First-principles data

Mg3ZnO4 [Pm-3m], N substituting for O (next to 4 Mg and 2 Zn), 6.25% N
functional: LDA
remark: doubtful
M_tot per cell: 0.304 μB
maximum site-projected spin moment: 0.129 μB

Pd [Fm-3m], (110) surface, 5.5 Å film
functional: PBE+rVV10L
workfunction: 5.06 eV
experiment: work function = 5.07 eV ((110) face, from a review of measurements)

LaPt2GeSi [Pmm2], (0 1 0) surface, 10.8 Å thick layer
functional: r²SCAN
computed energy band gap: 0.00 eV

Al6As5Sb [P3m1], substitutional tin on the arsenic site (SnAs) (site 2 of 5), 1 out of 20
functional: HSE06
computed energy gap between occupied and unoccupied states: 0.000 eV

In2GaAs3 [I-4m2], (1 0 0) surface, 6.3 Å thick layer
functional: PBEsol
conduction band minimum below the vacuum level: 4.67 eV

CsRbPtI6 [F-43m]
functional: BLYP
Voigt–Reuss–Hill shear modulus: 4.71 GPa
modulus of elasticity (Hill average): 12.45 GPa
max. Γ phonon freq. (computed cell): 164.8 1/cm
ΔH_mix relative to Rb2PtI6 (Fm-3m) and Cs2PtI6 (Fm-3m): 1.031 meV atom⁻¹
isotropic Poisson ratio (VRH): 0.322
isotropic aggregate VP: 1.927 km/s

Ge2SiN4 [R3m]
functional: rVV10
cell volume per atom: 10.0 Å³ per atom

SnBiSbTe4 [C2/m], sheet, 1 layer
functional: r2SCAN+rVV10
remark: doubtful
ionization energy: 5.04 eV